With GGA-PBE, we obtain for tetragonal ZrCuInBi (P4/nmm) (+2% (001) biaxial strain) an atomic volume of 21.7 Å^3/atom.
Experiment gives NiTa2O6 (P42/mnm) a volume of 11.33 Å³/atom (diffraction). With PBEsol+U, we obtain for NiTa2O6 (P42/mnm) (no spin) an atomic volume of 11.1 Å^3/atom.
In experiments on Au (Fm-3m), the volume is 16.96 Å³/atom (diffraction). Calculations on Au (Fm-3m) with GGA-PBEsol yield an atomic volume of 17.3 Å^3/atom.
Calculations on orthorhombic Nb2CN (Imma) with PET-OMAD-S (machine-learned potential) yield an atomic volume of 10.8 Å^3/atom.
Calculations on NbMo (Cmmm) (at 4 GPa) with LDA yield an atomic volume of 15.7 Å^3/atom.
With MACE-MPA-0 (machine-learned potential), we obtain for tetragonal Ba3HfTi2O9 (P4/mmm) an atomic volume of 13.7 Å^3/atom.
Calculations on trigonal Ga3N2As (P3m1) with MACE-MPA-0 (machine-learned potential) yield an atomic volume of 15.0 Å^3/atom.
With PET-MAD-S 1.6 (machine-learned potential), we obtain for tetragonal W2MoC3Si3 (I4mm) an atomic volume of 11.4 Å^3/atom.